[DFT (r2SCAN)] (101̄1)-oriented SrVTeO₆ surface (space group P312) (remark: may be polar): surface formation energy = 0.6 J/m^2
[DFT (r2SCAN)] Zr₂Ru₉AlC₃ (space group Pmmm): formation energy from the elements = -0.3 eV per atom
[r²SCAN+rVV10] Cs2PdSn4 (space group Ccce): density = 4.78 g/cm3, E_compound − E_competing phases = 174 meV atom⁻¹, cohesive energy Ec = 3.09 eV per atom, density of states at the Fermi level = 0.70 per eV per atom
[DFT (r2SCAN)] LaNb₃O₆ (space group P6₃22): density = 6.25 g/cm3, E_compound − E_competing phases = -45 meV atom⁻¹, cohesive energy Ec = 7.01 eV per atom
[optB86b-vdW] SiTe (space group P63mc): V/N = 26 Å³/atom
[DFT (r2SCAN)] B2 HfNi (space group Pm3̄m): degree of current spin polarization (negative when minority-spin dominated) = 0.00 %, minimum directional plasma frequency = 6.04 eV, largest plasma energy ħω_p along any direction = 6.04 eV, ρλ = 7.2 10⁻¹⁶ Ω m², resistivity–mean free path product along the most favorable axis = 7.2 10⁻¹⁶ Ω m², ρλ figure of merit along the least favorable axis = 7.2 10⁻¹⁶ Ω m²
[hybrid DFT (HSE06)] EuHg₇Zn₈Se₈S₈ (space group R3m): computed band gap Eg = 0.5 eV
[DFT (r2SCAN)] BaSm₂PtO₅ (space group P4/mbm) (remark: 4f moments left out): net magnetization = 0.0 μB/atom
[r²SCAN+rVV10] Pb2Pa2O7 (space group Fd-3m): density = 8.89 g/cm3, E_compound − E_competing phases = 98 meV atom⁻¹, cohesive energy Ec = 6.51 eV per atom
[r²SCAN+rVV10] TiSiS (space group P4/nmm): G-modulus = 102 GPa, modulus of elasticity = 247 GPa
[hybrid DFT (HSE06)] Sc₂ZrIrPt₂Sb₃ (space group Imm2): formation energy from the elements = -1.3 eV per atom
[DFT (r2SCAN)] La3N4H3 (space group P2): computed smallest direct gap = 1.24 eV
[rev-vdW-DF2] Cs₂La₂S₃ (space group R3̄m): net magnetization = 0.0 μB/atom
[DFT (r2SCAN)] tetragonal Lu₂Ge₂O₇: V/N = 13 Å³/atom [observed: volume = 12.57 Å³/atom (diffraction)]
[hybrid DFT (HSE06)] La₅Al₃Ti₃O₁₈ (space group P1̄): formation energy from the elements = -3.4 eV per atom
[r²SCAN+U] TiVO₄ (space group C2/m): density = 3.87 g/cm3, E_compound − E_competing phases = 47 meV atom⁻¹